In the lab, unstrained VRu (Pm-3m) shows a volume of 13.37 Å³/atom (diffraction). B2 VRu (+1.5% biaxial strain in the (110) plane) was studied in r2SCAN+rVV10, where its atomic volume equals 13.5 Å³/atom. trigonal ordered K0.5Na0.5ZnAs (P-3m1) was studied in PBEsol, where its ΔEf equals -0.41 eV atom⁻¹. Within PBEsol, tetragonal Fr2MoOBr5 (I4mm) (on the lattice of Fr2MoOCl5) is found to have a largest local spin magnetic moment μ_spin of 0.429 μ_B. orthorhombic magnesium silicon nitride (+2.4% uniaxial strain along [100]) was studied in MACE-MPA-0 (machine-learned potential), where its atomic volume equals 11.0 Å³/atom. rhombohedral thallous iodate (R3m) was studied in HSE06 (remark: doubtful: two programs disagree under PBEsol), where its computed VBM–CBM gap equals 4.10 eV. Within optPBE-vdW, orthorhombic CsBaBr3 (Pnma) (remark: without LO-TO splitting) is found to have a top zone-centre optical mode of 144 cm⁻¹. cubic LiPdAl2 (Fm-3m) was studied in r²SCAN, where its average DOS within approximately ±0.2 eV of the Fermi level equals 0.216 states/eV per atom, its mean Fermi velocity ⟨vF⟩ equals 11.12 10⁵ m/s, its free-carrier plasma energy averaged over all directions equals 7.254 eV and its orientationally averaged ρλ figure of merit equals 10.85 10⁻¹⁶ Ω m². tetragonal ordered Ge0.6Si0.4 (I41/amd) was studied in r²SCAN, where its lattice parameter along the a axis equals 3.943 Å, its cell parameter along the c axis equals 27.84 Å, its calculated density equals 4.206 g/cm3 and its mean nearest-neighbour (NN) spacing equals 2.401 Å. rhombohedral Pb2CdSnTe4 (R3m) was studied in HSE06, where its CBM effective mass equals 0.13 m₀. Within PBEsol, WGeSi (Fdd2) is found to have an incompressibility of 209 GPa. tetragonal IrRhPt10 (I4/mmm) (at 4.5 GPa) was studied in r²SCAN (remark: without LO-TO splitting), where its top zone-centre optical mode equals 211 cm⁻¹. Within r²SCAN, orthorhombic Cd2ZnSeTe2 (Imm2) is found to have a direction-averaged hole mass mh (harmonic mean) of 0.222 m₀. hexagonal TiRuAl2 (P-6m2) was studied in BEEF-vdW, where its ΔEf equals -0.38 eV atom⁻¹. rhombohedral YScAs2 (R-3m) was studied in PET-OMAD-S (machine-learned potential), where its elastic constant C44 equals 68.68 GPa, its Poisson's ratio (Voigt–Reuss–Hill average) equals 0.245, its longitudinal acoustic velocity (polycrystalline average) equals 5.311 km s⁻¹, its speed of sound (shear waves, polycrystal) equals 3.087 km s⁻¹ and its Debye characteristic temperature from elastic data equals 365.4 K. monoclinic ordered AuAlSe1.5Te0.5 (C2) was studied in SevenNet-0+D3(BJ) (machine-learned potential) (remark: doubtful: it relaxed to a cell whose proportions differ from the given one's by over 8%), where its ΔEf equals -0.40 eV atom⁻¹. Within LDA, monoclinic LaGaSe2 (P21) (+1% biaxial strain in the (001) plane) is found to have an atomic volume of 23.7 Å³/atom. cubic Ti7AlN2 (Fm-3m) was studied in AM05, where its average DOS within approximately ±0.2 eV of the Fermi level equals 1.022 states/eV per atom. Within PBEsol, Sr2Al2O5 (C2/m) is found to have a Debye characteristic temperature from elastic data of 548.4 K. MgZrN2 (R-3m) (+1% biaxial strain in the (0001) plane) was studied in HSE06, where its computed VBM–CBM gap equals 2.07 eV. Ti3HfZn4 (P4/mmm) was studied in PBEsol, where its elastic constant C44 equals 101.0 GPa and its Poisson's ratio (Voigt–Reuss–Hill average) equals 0.320. rhombohedral Sr2ScTaO6 (R-3) was studied in r²SCAN, where its ΔEf equals -3.51 eV atom⁻¹. Within AK13, rhombohedral AuInS2 (R-3m) is found to have an average high-frequency dielectric constant of 5.949 and a long-wavelength index of refraction (isotropic average) of 2.439. FeIrNi (I4mm) was studied in LDA (VWN), where its magnetic moment per atom equals 0.81 Bohr magnetons per atom. Experiment gives MgZn2O3 (alloy, P63mc) a band gap of 3.99 eV (film, optical transmission). Within DD-RSH-CAM, MgZn2O3 (I-4m2) (at 6 GPa) is found to have a computed VBM–CBM gap of 4.88 eV. HfTeH2 (Pmn21) was studied in MACE-MPA-0 (machine-learned potential), where its ΔEf equals -0.58 eV atom⁻¹. Within PET-OMat-S (machine-learned potential), tetragonal TiAu4Al3 (P4/mmm) is found to have an incompressibility of 122 GPa. trigonal ordered In0.5Al0.5Sb (P3m1) (+4.5% biaxial strain in the (11-20) plane) was studied in PBEsol, where its energy relative to the unstrained structure equals 35.15 meV/atom and its ⟨σ∥⟩ (tension positive) equals 3.826 GPa. orthorhombic ScSbO4 (Cmmm) was studied in PBEsol, where its incompressibility equals 183 GPa. tetragonal VMo (P4/nmm) was studied in PBEsol, where its elastic constant C13 equals 150.9 GPa, its elastic constant C33 equals 412.7 GPa, its elastic constant C44 equals 63.94 GPa, its free-carrier plasma energy averaged over all directions equals 7.436 eV, its in-plane Drude plasma frequency equals 7.540 eV and its unscreened plasma frequency along c equals 7.223 eV. tetragonal La2CoIrGe2 (P-4m2) was studied in r²SCAN, where its average DOS within approximately ±0.4 eV of the Fermi level equals 0.583 states/eV per atom, its spin polarization near the Fermi level equals 13.09 %, its maximum phonon frequency at Γ (simulation cell) equals 230.6 cm⁻¹, its largest local spin magnetic moment μ_spin equals 1.152 μ_B and its ΔE_mix vs. P4/nmm LaCoGe and P4/nmm LaIrGe equals 7.096 meV/atom. Within BEEF-vdW, MgLaCo2P2 (P-3m1) is found to have a ΔEf of -0.76 eV atom⁻¹. tetragonal LaTiNiAs2 (I-4m2) was studied in PBEsol, where its atomic volume equals 18.7 Å³/atom.